DFT results

When SnSe3(110) surface (Cmcm) is calculated with r²SCAN+rVV10 (remark: perhaps lowered by a distortion), the γ_surf is 0.15 J/m^2.

We ran HSEsol on Mg8Sn8Sb15As (C2) and found that its density ρ is 4.75 g/cm^3 and its E_compound − E_competing phases is 33 meV per atom.

When η-manganese(II) nitride(001) surface is calculated with RPBE, the adsorption energy of atomic hydrogen at the GGA-RPBE level is 0.47 eV, the RPBE Ead(OH) is 0.36 eV and the RPBE adsorption energy difference ΔE_H − ΔE_OH is 0.10 eV.

We ran r2SCAN meta-GGA on the (021) surface of VRh (Cmmm) and found that its work function φ is 4.68 eV.

When Cu2SiTe2Se (Cmc21) is calculated with r²SCAN+rVV10, the formation energy per atom is -0.14 eV atom⁻¹.

We ran r²SCAN+rVV10 on CaTl2 (P63/mmc) and found that its mean atomic volume is 28.2 Å³/atom.

We ran r2SCAN meta-GGA on V3Ni12Al (P-6m2) and found that its shear elastic modulus is 103 GPa and its elastic modulus (E) is 269 GPa.

When LaNi2Zn3 (P6/mmm) is calculated with r2SCAN meta-GGA, the density ρ is 7.76 g/cm^3, the E_compound − E_competing phases is 14 meV per atom, the cohesive energy per atom is 3.28 eV atom⁻¹ and the DOS at the Fermi level is 0.66 per eV per atom.

When anti-PbCl2-type rubidium telluride is calculated with the study of doping limits (r²SCAN, against HSE06's band edges), the n-type doping limit (E_CBM − EF) is -0.70 eV and the p-type doping limit above the VBM is 0.07 eV.

We ran r2SCAN meta-GGA on the (11-20) surface plane of thallium magnesium fluoride (TlMgF3) (P63/mmc) and found that its γ_surf is 0.54 J/m^2.

We ran r2SCAN meta-GGA on Ta4W2Mo3 (I4/mmm) and found that its formation energy per atom is -0.17 eV atom⁻¹.

We ran the study of doping limits (r²SCAN+rVV10, against HSE06's band edges) on Bi4CdSe7 (P-3m1) and found that its n-type doping limit (E_CBM − EF) is -0.09 eV.

When CaZrGeO5 (P-1) is calculated with r²SCAN+rVV10, the formation energy per atom is -3.03 eV atom⁻¹.

When copper manganite (CuMn2O4) (Imma) is calculated with r2SCAN meta-GGA, the density ρ is 5.48 g/cm^3 and the E_compound − E_competing phases is 13 meV per atom. Experiment gives CuMn2O4 (Fd-3m) a density of 5.01 g/cm³.

When La3Cu4Si4 (Immm) is calculated with r2SCAN meta-GGA, the B0 is 97 GPa.

When K2Pt2Ge (P-3m1) is calculated with optB86b-vdW, the formation energy per atom is -0.26 eV atom⁻¹.

We ran r2SCAN meta-GGA on Be at an interstitial site in copper manganese arsenide (MnCuAs) (Pnma) and found that its change in cell volume induced by one extra beryllium atom is 9.7 Å3 and its change in total cell magnetisation on addition of one beryllium atom is 0.54 Bohr magnetons.

When Li4ZrTiN4 (P-3m1) is calculated with HSE06 hybrid DFT, the calculated Eg (direct) is 2.46 eV and the calculated Eg^SOC is 2.13 eV.

We ran r2SCAN meta-GGA on Mn3ZnC (Pm-3m) and found that its density ρ is 6.43 g/cm^3, its E_compound − E_competing phases is -26 meV per atom, its cohesive energy per atom is 3.87 eV atom⁻¹ and its DOS at the Fermi level is 0.38 per eV per atom.

When zinc arsenate (Zn3(AsO4)2) (P21/c) is calculated with DD-RSH-CAM with spin-orbit coupling, the calculated DD-RSH-CAM direct–fundamental gap difference Eg,dir − Eg is 0.21 eV.

We ran r²SCAN+D4 on BiGeTe3 (R-3) and found that its mean atomic volume is 34.4 Å³/atom.

When Hf4C3N(01-18) surface (R-3m) is calculated with r2SCAN meta-GGA, the r2SCAN-calculated hydrogen adsorption energy ΔE_H is -0.275 eV.

When CsCaFe4P4 (P4/mmm) is calculated with r2SCAN meta-GGA, the calculated VBM–CBM gap is 0.00 eV.

We ran r2SCAN meta-GGA on the (101) surface of Tb2Ir2Pb (C2/c) and found that its γ_surf is 1.08 J/m^2.

We ran r2SCAN meta-GGA on Y2Co17(01-11) surface (R-3m) and found that its γ_surf is 2.21 J/m^2.

When CuBeGaSe3(010) surface (Cm) is calculated with r2SCAN meta-GGA, the r2SCAN Ead(H2O) is -1.19 eV.

When MgZn2O3 (Cmc21) is calculated with HSE06 hybrid DFT, the calculated VBM–CBM gap is 3.45 eV. In experiments on MgZn2O3 (alloy, P63mc), the band gap is 3.99 eV (film, optical transmission).

When Fe4Co3(10-17) surface (R-3m) is calculated with r2SCAN meta-GGA, the work function φ is 4.86 eV.

When strontium dissolved at low concentration in TiIrSi (Pnma) is calculated with r2SCAN meta-GGA, the E_sol(Sr_Ti) is 1.71 eV, the solution energy of Sr on the Ti site at saturation is 2.72 eV and the volume change per Sr atom substituting for Ti is 13.5 Å3.

When GdPb3 (Pm-3m) is calculated with r²SCAN, for its lowest face, the γs is 0.43 J/m^2 and the Φ is 3.71 eV.

When Sr2La2O5 (Cmce) is calculated with r2SCAN meta-GGA, the formation energy per atom is -3.31 eV atom⁻¹.

We ran r2SCAN meta-GGA on CaPtSi2 (Cmcm) and found that its mean atomic volume is 18.6 Å³/atom.